Computed values

rhombohedral MgTi(BO3)2 (space group No. 148) / DFT-r2SCAN / modulus of rigidity (G): 95 GPa / elastic modulus (E): 238 GPa
tetragonal CaRh2Si2 (space group No. 139) / DFT-r2SCAN / modulus of rigidity (G): 84 GPa / elastic modulus (E): 207 GPa
tetragonal vanadyl molybdate (VMoO5) (space group No. 85) / r2SCAN+U / modulus of rigidity (G): 29.4 GPa / elastic modulus (E): 65 GPa
hexagonal Gd2MnOs3 (space group No. 194) / DFT-r2SCAN / modulus of rigidity (G): 42 GPa / elastic modulus (E): 116 GPa
cubic trichromium silicide (Cr3Si) (space group No. 223) / DFT-PBE / modulus of rigidity (G): 155 GPa / elastic modulus (E): 384 GPa [experiment: shear modulus = 137 GPa, Young's modulus = 342 GPa (single crystal, Voigt-Reuss mean of ultrasonic elastic constants)]
rock-salt tin telluride / r2SCAN+rVV10 / modulus of rigidity (G): 32 GPa / elastic modulus (E): 78 GPa [experiment: shear modulus = 20.8 GPa (isotropic average of measured elastic constants), Young's modulus = 51.2 GPa (ultrasonic pulse echo)]
orthorhombic BaCaSn (space group No. 62) / r2SCAN+rVV10 / modulus of rigidity (G): 20 GPa / elastic modulus (E): 50 GPa
rhombohedral Hf3Ta2N4 (space group No. 166), spin-unpolarized / DFT-r2SCAN / modulus of rigidity (G): 104 GPa / elastic modulus (E): 278 GPa
orthorhombic Ta4NiB4H (space group No. 71) / DFT-r2SCAN / modulus of rigidity (G): 188 GPa / elastic modulus (E): 463 GPa
hexagonal K4Zn3Ga2Sb3 (space group No. 187) / r2SCAN+rVV10 / modulus of rigidity (G): 20 GPa / elastic modulus (E): 49 GPa
hexagonal BiAl2SbO6 (space group No. 173) / r2SCAN+rVV10 / modulus of rigidity (G): 35 GPa / elastic modulus (E): 85 GPa
orthorhombic tantalum monoboride (TaB) (space group No. 62) / DFT-PBE / modulus of rigidity (G): 212 GPa / elastic modulus (E): 510 GPa
V3Ge2Si4 (space group I4/mmm) / DFT-r2SCAN / modulus of rigidity (G): 131 GPa / elastic modulus (E): 312 GPa
LuHgAsTe (space group P3m1) / r2SCAN+rVV10 / modulus of rigidity (G): 21 GPa / elastic modulus (E): 56 GPa
orthorhombic MgBeO2 (space group No. 33) / DFT-r2SCAN / modulus of rigidity (G): 81.1 GPa / elastic modulus (E): 209 GPa
cubic ordered EuMg0.5Zn0.5 (space group No. 225) / DFT-PBE / modulus of rigidity (G): 19 GPa / elastic modulus (E): 47 GPa
rhombohedral Ba2PBr (space group No. 166) / DFT-r2SCAN / modulus of rigidity (G): 17 GPa / elastic modulus (E): 42 GPa
orthorhombic CrNiB (space group No. 62), spin-unpolarized / DFT-r2SCAN / modulus of rigidity (G): 145 GPa / elastic modulus (E): 375 GPa
CsTl3Te4 (space group P4/mcc), no spin / r2SCAN+rVV10 / modulus of rigidity (G): 12.5 GPa / elastic modulus (E): 31.6 GPa
Ba5SiO4Cl6 (space group C2/c) / r2SCAN+rVV10 / modulus of rigidity (G): 19 GPa / elastic modulus (E): 49 GPa
orthorhombic LuY2Mg3Cu3 (space group No. 38) / DFT-r2SCAN / modulus of rigidity (G): 23.2 GPa / elastic modulus (E): 62 GPa
hexagonal LuGaAl (space group No. 187) / DFT-r2SCAN / modulus of rigidity (G): 65 GPa / elastic modulus (E): 156 GPa
rhombohedral SrRuZn2 (space group No. 166), spin-unpolarized / DFT-r2SCAN / modulus of rigidity (G): 33 GPa / elastic modulus (E): 86 GPa
trigonal silicon monofluoride (SiF) (space group No. 164) / r2SCAN+rVV10 / modulus of rigidity (G): 22 GPa / elastic modulus (E): 52 GPa